Calculated properties

crystal & space group & system & functional & result & measured \\
\hline
Co$_4$Ni (010) surface & Immm, No. 71 & 3.5 Å thick & PBEsol+SOC & work function 4.8 eV & - \\
A-type La$_2$O$_3$ & - & Br dopant on an O site (4-fold site), substituted fraction x = 1/27 & GGA-PBEsol & substitution energy 6.0 eV & - \\
Cs$_2$SnBr$_4$I$_2$ & I4/mmm, No. 139 & - & HSE & computed smallest direct gap 1.946 eV & Cs2SnBr4I2 (alloy, Fm-3m): band gap 1.63 eV (film, from diffuse reflectance spectra) \\
Ba$_3$Ti$_2$S$_7$ & I4/mmm, No. 139 & neutral vacancy on the Ba sublattice (12-fold site), 24 atoms per supercell & vdW-DF3-opt2 & computed gap between filled and empty levels 0.000 eV & - \\
SrFeRhP$_2$ & I$\bar{4}$m2, No. 119 & - & MACE-MPA-0 (machine-learned potential) & volume 18 Å³ per atom & - \\
ordered Ti$_2$Ge$_{0.5}$Si$_{0.5}$ & P4/mcc, No. 124 & - & GGA-PBEsol & energy of formation -0.7 eV per atom & - \\
Ti$_5$Zn$_2$Al (100) surface & I4/mmm, No. 139 & 5.9 Å thick & GGA-PBEsol & surface energy 2.0 J/m² & - \\
Mg$_3$Y$_2$Co$_2$ (100) surface & Cmmm, No. 65 & 7.4 Å thick & PET-OMat-S (machine-learned potential) & surface energy 1.1 J/m² & - \\